Calculated properties

Calculations on a (112̄0)-oriented NiBa₂Ge surface in R3m, #160 (8.5 Å slab) with rev-vdW-DF2 yield an electronic density of states near the Fermi level (within about 0.2 eV) of 1.060 states/eV per atom.

Calculations on a (111) film of Cr2Pt6B (about 14 Å thick (on the ordered crystal's own axes), with W for the outermost Cr) with HSE yield an electronic density of states near the Fermi level (within about 0.2 eV) of 0.339 states/eV per atom, a DOS spin polarization near E_F of 53.04 % and a maximum site-projected spin moment of 3.865 Bohr magnetons.

Calculations on a (10-10) film of BaCu2Al (about 7 Å thick (on the ordered crystal's own axes), with Au for the outermost Cu) with r²SCAN (remark: doubtful) yield an electronic density of states near the Fermi level (within about 0.2 eV) of 0.467 states/eV per atom.

Calculations on a (101̄0)-oriented CuAu₅ surface in P6̄2m, #189 (17.0 Å slab) with GGA-PBEsol yield an electronic density of states near the Fermi level (within about 0.2 eV) of 0.306 states/eV per atom.

Calculations on the (110) surface of Fe4PdNi5 in Pmmm (4.1 Å film) with HSE03 yield an electronic density of states near the Fermi level (within about 0.2 eV) of 0.320 states/eV per atom, a DOS spin polarization near E_F of -24.50 % and a maximum site-projected spin moment of 3.433 Bohr magnetons.

Calculations on a (100) film of BiIn₂Sr (thickness ≈ 10 Å, indices referred to the ordered cell, Ga substituted for the outermost In) with HISS+SOC yield an electronic density of states near the Fermi level (within about 0.2 eV) of 0.304 states/eV per atom.

With DFT-LDA, we obtain for a (101)-oriented Bi₂NiZr₄ surface in I4/mcm, #140 (11.5 Å slab) an electronic density of states near the Fermi level (within about 0.2 eV) of 1.041 states/eV per atom.

Calculations on a (110) film of Cu₃Ag (~8 Å thick ({100} of the parent cubic lattice)) with HSE03 (remark: doubtful) yield an electronic density of states near the Fermi level (within about 0.2 eV) of 0.303 states/eV per atom.

With GAM, we obtain for a (001)-oriented Cu₅Pt₄ surface in I4/mmm, #139 (7.6 Å slab) an electronic density of states near the Fermi level (within about 0.2 eV) of 0.843 states/eV per atom.

Calculations on the (110) surface of Cu2AlTeSe2 in Cmc21 (11.9 Å film) with GGA-PBEsol yield an electronic density of states near the Fermi level (within about 0.2 eV) of 0.550 states/eV per atom.

With r²SCAN, we obtain for a (110)-oriented Zn₂RuSc₂ surface in I4/mmm, #139 (6.8 Å slab) (remark: doubtful) an electronic density of states near the Fermi level (within about 0.2 eV) of 0.552 states/eV per atom.

Calculations on Co₂CaAs₂ in P4/nmm, #129 with r²SCAN yield an electronic density of states near the Fermi level (within about 0.2 eV) of 0.532 states/eV per atom, a DOS spin polarization near E_F of -3.98 % and a maximum site-projected spin moment of 0.821 Bohr magnetons. In experiments on Co2CaAs2 (I4/mmm), the ordered moment is 0.37 μB (for Co, 10 K, saturation magnetisation).

Calculations on a (101̄0)-oriented NiPt₅ surface in P6̄2m, #189 (16.3 Å slab) with HISS (remark: doubtful: the run may have ended in a false, metastable or unconverged electronic or spin state) yield an electronic density of states near the Fermi level (within about 0.2 eV) of 0.456 states/eV per atom, a DOS spin polarization near E_F of -51.24 % and a maximum site-projected spin moment of 1.557 Bohr magnetons.

Calculations on a (100)-oriented Sn₂Rh₂Sr surface in P4/nmm, #129 (4.5 Å slab) with r²SCAN yield an electronic density of states near the Fermi level (within about 0.2 eV) of 0.465 states/eV per atom.

Calculations on Co₂NiGe₂ in P6̄m2, #187 with GGA-PBEsol (remark: not the ground state) yield an electronic density of states near the Fermi level (within about 0.2 eV) of 0.870 states/eV per atom, a DOS spin polarization near E_F of -43.73 %, an arithmetic mean of the Voigt and Reuss shear moduli of 69.25 GPa, an E_Hill of 184.2 GPa, a c11 of 256.4 GPa and a c12 of 139.1 GPa.

Calculations on a (11-20) film of BaZnGe (about 9 Å thick, with La for the outermost Ba) with optB88-vdW yield an electronic density of states near the Fermi level (within about 0.2 eV) of 0.714 states/eV per atom.

With r²SCAN, we obtain for a (110)-oriented SnNbTa surface in I4mm, #107 (12.4 Å slab) an electronic density of states near the Fermi level (within about 0.2 eV) of 0.972 states/eV per atom.

With GGA-PBEsol, we obtain for Al₃FeMn₂ in P4/mmm, #123 an electronic density of states near the Fermi level (within about 0.2 eV) of 0.719 states/eV per atom, a DOS spin polarization near E_F of -46.07 % and a maximum site-projected spin moment of 2.028 Bohr magnetons.

Calculations on a (101̄0)-oriented AlZnAg₂Y₄ surface in R3̄m, #166 (4.4 Å slab) with BEEF-vdW yield an electronic density of states near the Fermi level (within about 0.2 eV) of 1.126 states/eV per atom.

Calculations on a (100)-oriented VZr₂Si₂ surface in P4/mbm, #127 (6.6 Å slab) with SOGGA yield an electronic density of states near the Fermi level (within about 0.2 eV) of 0.725 states/eV per atom, a DOS spin polarization near E_F of -10.69 % and a maximum site-projected spin moment of 1.834 Bohr magnetons.

Calculations on a (100)-oriented SnScSr surface in P4/nmm, #129 (11.9 Å slab) with r2SCAN+SOC yield an electronic density of states near the Fermi level (within about 0.2 eV) of 1.315 states/eV per atom.

Calculations on a (112̄0)-oriented ZnNiBa₂ surface in R3m, #160 (8.7 Å slab) with GGA-PBEsol yield an electronic density of states near the Fermi level (within about 0.2 eV) of 0.809 states/eV per atom.

Calculations on a (101)-oriented CuRh₂Mg₃ surface in P4/mmm, #123 (11.9 Å slab) with r²SCAN yield an electronic density of states near the Fermi level (within about 0.2 eV) of 0.386 states/eV per atom.

Calculations on a (001)-oriented Ni₇PdFe₄ surface in P1̄, #2 (18.4 Å slab) with r²SCAN yield an electronic density of states near the Fermi level (within about 0.2 eV) of 0.766 states/eV per atom, a DOS spin polarization near E_F of -62.77 % and a maximum site-projected spin moment of 3.292 Bohr magnetons.